Computed values

compound	symmetry	system	functional	remark	result	experiment
ordered VS1.5Se0.5	-	two-dimensional structure, +4% biaxial strain in its plane	r2SCAN+rVV10	-	largest spin moment on one atom 1.161 μB	-
Ga2Al3	C2/m	-1.2% biaxial strain in the (001) plane	PET-MAD-S 1.6 (machine-learned potential)	-	volume 16 Å³/atom	-
trigonal TiNbAlC	P-3m1	+2.4% uniaxial strain along [1-100]	DFT (LDA)	doubtful: the k-mesh, or the interpolation on it, may be too coarse	density of states within about 0.2 eV of the Fermi level 0.309 states/eV per atom	-
cubic Cs2LiSbI6	Fm-3m	+1.5% biaxial strain in the (001) plane, other dimensions held	SevenNet-0 (machine-learned potential)	-	energy relative to the unstrained cell 1.564 meV/atom; mean in-plane stress, positive in tension 0.353 GPa	-
SrPbTi2O6	P4/mmm	+1.2% biaxial strain in the (001) plane	DFT-r2SCAN	doubtful	hole mass (harmonic mean over directions) 1.625 m_e	-
orthorhombic GeS	Cmcm	-	DFT (LDA)	-	theoretical band gap 0.0 eV	GeS (orthorhombic layered alpha-GeS, Pnma): band gap 1.69 eV (0 K, optical absorption)
CdO	Fm-3m	-	DFT-r2SCAN	-	volume 13 Å³/atom	volume 12.94 Å³/atom (diffraction)
In3GaSe3S	-	two-dimensional structure, -2.4% biaxial strain in its plane	SevenNet-0 (machine-learned potential)	-	energy relative to the unstrained cell 9.244 meV/atom; mean in-plane stress, positive in tension -1.921 N/m	-
GeTiO4	Cmmm	on the lattice of GeSiO4	DFT-PBE	-	hole mass (harmonic mean over directions) 1.498 m_e	-
monoclinic WSSe	Cm	-1.5% uniaxial strain along [010]	HSE06@PBE	-	theoretical smallest direct gap 1.852 eV	WSSe (alloy, P63/mmc): optical gap 1.77 eV (1 layer, micro-photoluminescence peak)
trigonal Ga6NP3Sb2	P3m1	-	MACE-MPA-0 (machine-learned potential)	-	volume 22 Å³/atom	-
hexagonal Sn2SbBr	P-6m2	on the lattice of Sn2SbCl	DFT-PBEsol	-	theoretical band gap 0.0 eV	-
tetragonal Li3PS4	I-42m	-	RPBE+D3	-	volume 19 Å³/atom	-
orthorhombic ordered In0.5Ga0.5S	I222	-	vdW-DF	-	theoretical band gap 0.6 eV	-
Hf2Ti2CN3	R-3m	-	PET-MAD-S 1.6 (machine-learned potential)	-	energy of formation -1.8 eV/atom	-
tetragonal BaSrHf2O6	P4/mmm	+2% uniaxial strain along [010], other dimensions held	DFT-PBE	doubtful	hole mass (harmonic mean over directions) 1.270 m_e	-
trigonal MgZn2S2Se	P3m1	-3% biaxial strain in the (0001) plane	LAK	-	energy relative to the unstrained cell 18.41 meV/atom; mean in-plane stress, positive in tension -4.578 GPa	-
monoclinic YGa2AlN4	Pm	-1.6% uniaxial strain along [100]	HSE06@PBE	-	theoretical smallest direct gap 2.919 eV	-
Ga8Te3Se3S2	Pm	-	PET-OMAD-S+D3(BJ) (machine-learned potential)	-	energy of formation -0.4 eV/atom	-
cubic ScGa3	Pm-3m	on the lattice of LuGa3	DFT-PBE	-	mean distance to the nearest neighbour 2.983 Å; mean distance from the Sc site to its 12 nearest neighbours 2.983 Å	-
orthorhombic Ti2IrCo2Al	Amm2	-	DFT-PBEsol	-	lattice constant a 3.860 Å; lattice constant b 3.763 Å; lattice constant c 10.84 Å; density 9.130 g/cm³; mean distance to the nearest neighbour 2.522 Å; shortest distance from Al to its first shell of neighbours 2.585 Å	-
trigonal Ga2CCl2	P-3m1	-	rVV10	without LO-TO splitting	top optical phonon 461 cm-1	-
tetragonal CeCu2SiGe	I4mm	-0.8% biaxial strain in the (100) plane	PET-OMat-S (machine-learned potential)	-	energy relative to the unstrained cell 1.443 meV/atom; mean in-plane stress, positive in tension -1.727 GPa	-
K5AuO2I2	Pbam	-	PBE+D3(BJ)	-	mean electron mass 0.79 m_e	-